{"formula": "NiCl2 (nickel chloride)", "sg": "P21/c", "lab value": "NiCl2 (R-3m): volume = 20.31 Å³/atom (diffraction)", "xc": "rVV10", "remark": "doubtful: it relaxed to a cell whose proportions differ from the given one's by over 8%", "mean atomic volume [Å^3/atom]": 20.6}
{"formula": "Sc4SeS2", "sg": "R-3m", "xc": "r2SCAN+rVV10", "mean atomic volume [Å^3/atom]": 19.6}
{"formula": "ScNiC2 (scandium nickel carbide)", "sg": "P4/nmm", "xc": "HSE", "mean atomic volume [Å^3/atom]": 10.1}
{"formula": "BaY2Se3 (barium yttrium selenide)", "sg": "P-3m1", "case": "ordered C2/m structure", "xc": "SevenNet-0 (machine-learned potential)", "mean atomic volume [Å^3/atom]": 28.2}
{"formula": "intermetallic MoGa", "sg": "Pnma", "xc": "r2SCAN-L", "mean atomic volume [Å^3/atom]": 15.3}
{"formula": "AgCu2GaTe4 (silver copper gallium telluride)", "sg": "I-42m", "case": "(001) biaxial strain, ε = -1%", "xc": "MACE-MPA-0 (machine-learned potential)", "mean atomic volume [Å^3/atom]": 28.5}
{"formula": "ordered HfTa0.5Nb0.5Cr4", "sg": "P-4m2", "xc": "MACE-MPA-0 (machine-learned potential)", "mean atomic volume [Å^3/atom]": 14.6}
{"formula": "C6H12S2", "sg": "P-1", "xc": "r2SCAN+D3(BJ)", "mean atomic volume [Å^3/atom]": 9.9}